Computed values

Q: What does MACE-MPA-0 (machine-learned potential) give for NbNiGe (Pnma)?
A: The enthalpy of formation is -0.51 eV atom⁻¹.

Q: What does MACE-MPA-0+D3(BJ) (machine-learned potential) give for SiSe2 (P21/c)?
A: The enthalpy of formation is -0.43 eV atom⁻¹.
Experiment gives SiSe2 (Ibam) a formation enthalpy of -180 kJ/mol (298 K, thermochemical tables).

Q: What does HSE06 give for Co3Ag2PdSb6 (R-3)?
A: The enthalpy of formation is -0.04 eV atom⁻¹.

Task: estimate the r2SCAN result for RuCo3NiAg3 (P1) (remark: doubtful).
Answer: enthalpy of formation 0.32 eV atom⁻¹